1. hexagonal NiFe [P6̄m2], shear strain of +3% between the [11̄00] and [0001] directions: TPSS calculated E_gap 0.00 eV
2. rhombohedral K₂ClBr [R3̄m], ε_biax = +0.75% in the (0001) plane: SCAN calculated E_gap 5.27 eV
3. GaAl2Sb3 [P3m1], +2.4% uniaxial strain along [0001]: HSE06@PBE calculated E_gap 0.90 eV
4. tetragonal Hf₃SnO₈ [I4̄2m]: HSEsol calculated E_gap 5.11 eV
5. rhombohedral KBe₂BO₃F₂ [R3̄c]: rSCAN calculated E_gap 6.84 eV [expt.: KBe2BO3F2 (R32): optical gap 8.43 eV (UV absorption edge)]
6. B3 AlSb, biaxially strained by -4.5% in the (001) plane, cell otherwise fixed: B3PW91 calculated E_gap 1.80 eV [expt.: unstrained AlSb (F-43m): band gap 1.6 eV]
7. trigonal Cu₂InGaO₄ [P3̄m1], P = 3 GPa: HSE calculated E_gap 1.95 eV
8. NaYF4 [R-3m], on the lattice of NaInF4: LDA calculated E_gap 7.03 eV
9. hexagonal SnSSe [P6₃mc], constrained to the ReSSe lattice: HSE calculated E_gap 0.00 eV [expt.: SnSSe (alloy, P-3m1): band gap 1.59 eV (nanostructure, diffuse reflectance)]
10. AgAsBr4 [C2/m]: HSE calculated E_gap 2.08 eV
11. rhombohedral GaTaCGe [R3m], constrained to the GaVCGe lattice: GGA-PBE calculated E_gap 0.00 eV
12. cubic InP [F4̄3m]: HSE calculated E_gap 1.21 eV [expt.: band gap 1.35 eV (cubic (-43m))]